- AuPF6 [C2/c]: PBEsol (remark: doubtful) directionally averaged hole effective mass (harmonic mean) 5.349 m₀
- BaAlTe2F [P4/mmm]: PET-MAD-S 1.6 (machine-learned potential) arithmetic mean of the Voigt and Reuss shear moduli 35.01 GPa, Young's modulus (Voigt–Reuss–Hill average) 85.89 GPa, elastic stiffness constant C11 98.70 GPa, elastic stiffness constant C12 32.99 GPa, elastic stiffness constant C13 27.90 GPa, elastic stiffness constant C33 96.43 GPa
- GaAl6N4As3 [R3m]: PET-MAD-S 1.6 (machine-learned potential) (remark: without LO-TO splitting) highest-frequency Γ mode without LO–TO splitting 751 cm-1
- AgNi8In3 [R3m]: r2SCAN a-axis length 4.836 Å, c-axis lattice parameter 23.69 Å, density 9.571 g cm⁻³, average nearest-neighbor distance ⟨d_NN⟩ 2.533 Å, shortest Ag–neighbor distance in the first coordination shell 2.806 Å, maximum distance from Ag to its first-shell neighbors 2.914 Å
- ordered MgS0.2Se0.2Te0.6 [R3m], uniaxial strain ε = +1.2% along [1-100]: PBEsol directionally averaged hole effective mass (harmonic mean) 0.496 m₀, strain-induced change in total energy 0.496 meV/atom, uniaxial normal stress (compression negative) 0.462 GPa
- Pd8Pb2Bi [C2/m]: r2SCAN average DOS within approximately ±0.4 eV of the Fermi level 0.470 states/eV per atom
- L10 CoPt [P4/mmm], (001)-plane biaxial strain: +3%: PBEsol cell volume per atom 13.2 Å^3/atom [lab value: unstrained CoPt (P4/mmm): volume 13.34 Å³/atom (diffraction)]
- orthorhombic KCNS, uniaxial strain ε = +2% along [100]: PBEsol maximum distance from N to its first-shell neighbors 1.193 Å, average lateral strain -0.586 %
- MnCoNi2 [Pmmm]: MEAM (force field) arithmetic mean of the Voigt and Reuss shear moduli 72.23 GPa, Young's modulus (Voigt–Reuss–Hill average) 191.4 GPa, Poisson's ratio (Hill) 0.325, longitudinal sound speed in the polycrystalline material 5.726 km s⁻¹, transverse wave speed c_T in a polycrystalline solid 2.918 km s⁻¹, Debye temperature from elastic wave velocities 433.6 K
- SiSe [Cmc2_1]: HSE06 calculated band-gap energy 1.08 eV
- merenskyite (PdTe2), +0.75% [0001]/[1-100] shear strain: r2SCAN+SOC average DOS within approximately ±0.2 eV of the Fermi level 0.476 states/eV per atom, strain-induced change in total energy 0.039 meV/atom, τ 0.071 GPa
- ordered GaAsSe1.5Te1.5 [P2/m], uniaxial strain ε = -1% along [010]: r2SCAN (remark: doubtful) maximum distance from Te to its first-shell neighbors 2.906 Å
- CaIrO3-type Al2O3 [Cmcm], under 1.5 GPa: HSE06+BSE refractive index at 589 nm including excitonic effects 1.847 [lab value: Al2O3 (phase not stated) at ambient pressure: refractive index 1.7 (powder, filler pigment)]
- Ba2UMgS6 [Fm-3m]: N12-SX calculated band-gap energy 2.11 eV
- C18H12N2Se2 [P-1], at 2 GPa: r2SCAN+D3(BJ) cell volume per atom 9.5 Å^3/atom
- Sc3HfCo4 [Pmmm], (001)-plane biaxial strain: +0.75%: PBEsol+DMFT maximum long-time d-shell magnetic moment in the paramagnetic phase 0.287 μ_B, largest instantaneous d-shell magnetic moment 1.429 μ_B, quasiparticle mass enhancement factor m*/m_b 1.517